Computed values

We ran rigid-ion Morse (force field) on orthorhombic SrZrO3 (No. 74) (biaxially strained by -2.4% in the (001) plane) and found that its energy relative to the unstrained cell is 15.57 meV/atom and its mean in-plane stress, positive in tension is -7.624 GPa.

When orthorhombic ZnPtO3 (No. 63) is calculated with SevenNet-l3i5 (machine-learned potential), the lowest optical phonon at the zone centre (negative if imaginary) is -31.93 cm⁻¹.

We ran r²SCAN on LiNbO3-type ZnSnO3 and found that its energy of formation is -1.74 eV per atom.

When orthorhombic Cd2SeSO8 (No. 38) is calculated with SevenNet-0 (machine-learned potential), the lowest optical phonon at the zone centre (negative if imaginary) is 52.44 cm⁻¹.

We ran GGA-PBE on hexagonal Ti3AlC2 (No. 194) and found that its volume is 12.8 Å³ per atom.

Experiment gives YPd3 (Pm-3m) a formation enthalpy of -316 kJ/mol (give or take 0.067, by direct synthesis calorimetry). We ran GGA-PBEsol on AuCu3-type YPd3 and found that its energy of formation is -0.86 eV per atom.

When trigonal Mo2SSe2Te (No. 164) is calculated with PBE+D3(BJ) (remark: doubtful), the mean electron mass is 0.69 electron masses.

When rhombohedral Zn4Sn2SiGeO12 (No. 146) (external pressure of 2.5 GPa) is calculated with GGA-PBE, the theoretical band gap is 1.59 eV.

When dolomite-type MgCdC2O6 (applied [1-100]–[0001] shear of +3.6%) is calculated with WC, the energy relative to the unstrained cell is 1.835 meV/atom and the shear stress is 1.548 GPa.

When Hf2GeSiO8 (I-4m2) is calculated with GGA-PBE, the energy of formation is -2.89 eV per atom.

We ran GGA-PBEsol on tetragonal BaCrSb2 (No. 139) and found that its lattice constant a is 4.322 Å, its lattice constant c is 24.64 Å, its density is 6.248 g/cm³, its mean distance to the nearest neighbour is 2.986 Å, its shortest distance from Ba to its first shell of neighbours is 3.491 Å and its longest distance from Ba to its first shell of neighbours is 4.322 Å.

When orthorhombic Zr2GeSiO8 (No. 65) is calculated with HSE06@PBE, the theoretical smallest direct gap is 3.200 eV.